1. rhombohedral Mg₂SnGeO₆ in R3, no. 146, +6.75% shear deformation between [1-100] and [0001]: HSE06@PBE calculated minimum direct energy gap 5.248 eV
2. ScGaB2N4 in P-42m, -0.8% uniaxial strain along [110]: r²SCANh calculated minimum direct energy gap 3.686 eV
3. ScTaO4 in P-4m2: GW (G0W0@PBE) calculated minimum direct energy gap 4.343 eV
4. tetragonal lanthanum orthotantalate in P-4m2, no. 115: HSE06@PBE calculated minimum direct energy gap 4.382 eV
5. monoclinic zirconium titanate in P2₁, no. 4: r²SCANh calculated minimum direct energy gap 3.874 eV; vs experiment: ZrTiO4 (alloy, Pbcn): band gap 3.65 eV (diffuse reflectance at room temperature)
6. Sb2Se3 in Pnma, -4.5% uniaxial strain along [001]: HSE06@PBE calculated minimum direct energy gap 1.067 eV; vs experiment: unstrained Sb2Se3 (orthorhombic, Pnma): smallest direct gap 1.17 eV (298 K)
7. rutile titania in P4₂/mnm, no. 136, 5 GPa: DFT-LDA calculated minimum direct energy gap 1.761 eV; vs experiment: TiO2 (rutile, P42/mnm) at ambient pressure: smallest direct gap 3.2 eV
8. 1T-tin(IV) selenide in P-3m1, no. 164, (0001) plane strained biaxially by -1.5%: GW (G0W0@LDA) calculated minimum direct energy gap 1.544 eV; vs experiment: unstrained SnSe2 (CdI2 type, P-3m1): smallest direct gap 1.97 eV (single crystal, 77 K, allowed direct transitions, optical absorption edge)
9. trigonal Li₂SbOF₅ in P3₁, no. 144, (0001) plane strained biaxially by +0.8%: PW91 calculated minimum direct energy gap 2.409 eV
10. orthorhombic lithium ferrophosphate in Fdd2, no. 43, non-spin-polarized: PBEsol+U calculated minimum direct energy gap 2.558 eV
11. WMoS4 in P-6m2, +2.4% biaxial strain in the (0001) plane, other dimensions held: PBE+D3(BJ) calculated minimum direct energy gap 1.291 eV; vs experiment: unstrained WMoS4 (alloy, P63/mmc): smallest direct gap 1.85 eV (photoluminescence)
12. SnGeTe2 in R-3m, +1.2% biaxial strain in the (0001) plane: PBE0 calculated minimum direct energy gap 1.071 eV
13. GaAlO3 in Cm, -3% biaxial strain in the (001) plane, other dimensions held: mBJ calculated minimum direct energy gap 5.566 eV; vs experiment: GaAlO3 (alloy, R-3c): band gap 6.45 eV (film, XPS energy-loss onset)
14. triclinic Ti₂SiGeN₄O₂ in P1, no. 1: DFT (PBE) calculated minimum direct energy gap 2.574 eV
15. BiSbSe₃, ultrathin sheet, biaxial in-plane strain ε = +4.8%: HSE03 calculated minimum direct energy gap 1.230 eV
16. GeSnSSe₃, ultrathin sheet, same cell size and shape as TiSnSSe₃: HSEsol (remark: doubtful: the step to a band edge, which was taken from another method's bands, may not hold here) calculated minimum direct energy gap 1.009 eV